Simulation summary

PET-MAD-S 1.6 (machine-learned potential) predicts that Ag3CdHg2P3S12 (C2) has a volume per atom of 24.6 A^3/atom. r²SCAN predicts that Sn$_3$In$_4$O$_{12}$ (P1, No. 1) has a volume per atom of 12.2 A^3/atom. PET-OMat-S+D3(BJ) (machine-learned potential) predicts that ordered Mg$_{0.5}$Hg$_{0.5}$S (R$\bar{3}$m, No. 166) has a volume per atom of 23.6 A^3/atom. PBEsol predicts that ordered Cs$_{0.5}$K$_{0.5}$ZnAs (P$\bar{3}$m1, No. 164) has a volume per atom of 27.8 A^3/atom. LDA gives ZnMg$_2$N$_2$ (I4/mmm, No. 139) a volume per atom of 11.7 A^3/atom. PET-OMat-S (machine-learned potential) gives CoAgCu4 (P4mm) a volume per atom of 12.7 A^3/atom. MACE-MPA-0 (machine-learned potential) gives Sn$_2$AgRh$_2$ (P4/mbm, No. 127) a volume per atom of 18.1 A^3/atom. PET-MAD-S 1.6+D3(BJ) (machine-learned potential) gives Ag$_2$BaF$_{12}$ (P$\bar{4}$m2, No. 115) a volume per atom of 16.0 A^3/atom. EAM (force field) predicts that Pt2NiCuAl6 (P3m1) has a volume per atom of 15.8 A^3/atom. PBEsol gives AlCu$_2$Co$_2$ (I4/mmm, No. 139) a volume per atom of 11.1 A^3/atom. MACE-MPA-0 (machine-learned potential) gives SrSeO$_4$ (Cmcm, No. 63) a volume per atom of 16.5 A^3/atom. Experimentally, SrSeO4 (P21/c) has a volume of 14.52 Å³/atom (diffraction). PET-OMat-S (machine-learned potential) predicts that PtAg8 (I4/mmm) has a volume per atom of 17.5 A^3/atom. SevenNet-0 (machine-learned potential) predicts that PtYbGe (Pnma, No. 62) has a volume per atom of 19.6 A^3/atom. PET-OMat-S (machine-learned potential) gives Fe11CoB4 (Pm) a volume per atom of 9.7 A^3/atom. r2SCAN+rVV10 gives NaSr4Ta3O12 (Im-3m) a volume per atom of 13.3 A^3/atom. r²SCAN gives Zr2TiRuN4 (P21/m) a volume per atom of 10.8 A^3/atom. MACE-MPA-0 (machine-learned potential) gives RuCuNiPt (Imm2, No. 44) a volume per atom of 13.2 A^3/atom. PBEsol predicts that ordered CuIn$_{0.5}$Ga$_{2.5}$P$_2$S$_2$ (I$\bar{4}$2m, No. 121) has a volume per atom of 19.7 A^3/atom. PET-MAD-S 1.6 (machine-learned potential) predicts that Ti$_2$N$_2$S (Cmc2$_1$, No. 36) has a volume per atom of 18.4 A^3/atom. r²SCAN gives Ti2CoNi3Al10 (Amm2) a volume per atom of 13.6 A^3/atom. PET-OMat-S (machine-learned potential) gives Ir2Co3Rh (Pmm2) a volume per atom of 12.7 A^3/atom. PET-MAD-S 1.6 (machine-learned potential) predicts that MoNbHf$_4$C$_6$ (Amm2, No. 38) has a volume per atom of 11.9 A^3/atom. LDA gives MgCdHg4S6 (Cm) a volume per atom of 24.3 A^3/atom. SevenNet-l3i5 (machine-learned potential) gives MgSn4Se5 (C2/m) a volume per atom of 26.7 A^3/atom.